First-principles data

Within HSE06 hybrid DFT, an anti-K2NiF4-type Ca₄OP₂(100) slab (thickness t = 11.1 Å) is found to have a theoretical energy band gap of 0.67 eV.

A 2D slab of Ge₃H₂Sn₃ (outermost H replaced by Cl) was studied in DFT (PBEsol), where its workfunction equals 5.89 eV.

Ni₃SiW₂ (space group P6₃/mmc, no. 194) was studied in DFT (PBE), where its formation enthalpy equals -0.30 eV atom⁻¹.

Within DFT (PBEsol), MgO (space group R3̄m, no. 166) is found to have an a of 2.965 Å and a unit-cell edge length c of 59.31 Å.

Cl_S (site 5 of 5) in S₅SeSn₃ (space group P3m1, no. 156) (on 1 of 20 sublattice sites) was studied in PBE+D3(BJ), where its a equals 3.706 Å, its unit-cell edge length c equals 17.60 Å, its average distance from the dopant site to its 3 nearest neighbors equals 2.758 Å and its lattice volume change on a per-atom basis equals 0.433 %.

Within MACE-MPA-0 (machine-learned potential), GeMg₂O₆Ti (space group R3, no. 146) is found to have a GH of 82.33 GPa, a Young's modulus E in the Hill approximation of 210.4 GPa, a maximum phonon frequency at Γ (simulation cell) of 684.2 cm-1, an energy relative to the composition-weighted average of MgGeO₃ and MgTiO₃ in their R3̄ forms of 27.67 meV atom⁻¹, a Hill-averaged Poisson ratio of 0.278 and a longitudinal wave velocity of the polycrystalline aggregate of 7.932 km s⁻¹.

a C₂NbZr(112̄0) slab (space group R3̄m, no. 166) (thickness t = 6.4 Å) was studied in DFT (PBEsol), where its surface energy γ equals 3.40 J/m^2.

A sheet of MoSSe (space group C2/m) (1 layer) was studied in SevenNet-0+D3(BJ) (machine-learned potential), where its cleaving energy equals 0.48 J/m^2.

A (110)-oriented surface of cassiterite (O₂Sn) (thickness t = 10.2 Å) was studied in PBE+D3(BJ), where its E_vac − E_VBM equals 7.11 eV. Experiment gives O2Sn (rutile, P42/mnm) an ionisation energy of 8.5 eV.

PdNi4 (space group C2/m) was studied in MACE-MPA-0 (machine-learned potential), where its mean atomic volume equals 12.0 A^3/atom.

Within DFT (PBE), a BiO₃Y(112̄0) slab (space group P3m1, no. 156) (thickness t = 3.8 Å) is found to have an electron affinity of 2.09 eV.

The (11-20) surface of CuPt-ordered Ga2AsSb (space group R3m) (4.2 Å film) was studied in PET-MAD-S 1.6 (machine-learned potential), where its surface energy γ equals 0.48 J/m^2.

A 2D slab of S₂Se₂SnTi (space group P2/m, no. 10) (2L) was studied in RPBE, where its workfunction equals 5.86 eV.

Within DFT (PBE), a (001) film of NiSi (about 11 Å thick) is found to have a DOS near EF (about ±0.2 eV) of 0.367 states/eV per atom.

The (100) surface of BiCuSeO (space group P4/nmm) (4.0 Å film) was studied in DFT (PBE), where its electron affinity equals 3.48 eV.

TiSiO4 (space group F-43m) was studied in HSE06 hybrid DFT, where its theoretical widest band gap in the vicinity of the Fermi level equals 5.906 eV and its theoretical energy of the lowest unoccupied state relative to the highest occupied state equals 5.906 eV.

InO₆Sc₃ (space group R3, no. 146) was studied in MACE-MPA-0 (machine-learned potential), where its bulk modulus B equals 164 GPa.

Ag₃AsO₄ (space group P4̄3n, no. 218) was studied in DFT (PBEsol), where its density ρ equals 6.799 g cm⁻³, its mean nearest-neighbour distance equals 1.951 Å and its a equals 6.091 Å. Experimentally, it has a density of 6.657 g/cm³ (298 K) and a = 6.132 Å (H2_1, 90 K, diffraction).

Within DFT-LDA, a NiAs-type CuSn(101̄0) slab (space group P6₃/mmc, no. 194) (thickness t = 14.1 Å) is found to have a mean nearest-neighbour distance of 2.538 Å, a slab thickness between the outermost nuclei of 12.59 Å and a minimum nearest-neighbour distance of 2.442 Å.

A 2D slab of Bi₂Sb₄Te₉ (space group Cm, no. 8) (2L) was studied in PBE+D3(BJ), where its cleaving energy equals 0.45 J/m^2.

A neutral Se vacancy (site 3 of 3) in Mg6S2Se3Te (space group P3m1) (48-atom cell) was studied in PBE0@PBE, where its theoretical widest band gap in the vicinity of the Fermi level equals 2.597 eV and its theoretical energy of the lowest unoccupied state relative to the highest occupied state equals 2.597 eV.

Within DFT-LDA, In_Ge in GeMgN₂ (space group P3m1, no. 156) (on 1 of 9 sublattice sites) (remark: doubtful: the moment doesn't fit the electron count, so bands are partly filled on this k-mesh) is found to have a M_tot per cell of 0.864 μB and a maximum atom-resolved spin moment of 0.225 μB.

Within PW91, a Mo₃W(010) slab (space group Cmmm, no. 65) (thickness t = 8.9 Å) (remark: doubtful) is found to have a DOS near EF (about ±0.2 eV) of 0.994 states/eV per atom.

Within DFT (PBE), a clinopyroxene GeMgO₃(001) slab (space group C2/c, no. 15) (thickness t = 5.1 Å) is found to have a surface energy γ of 1.04 J/m^2.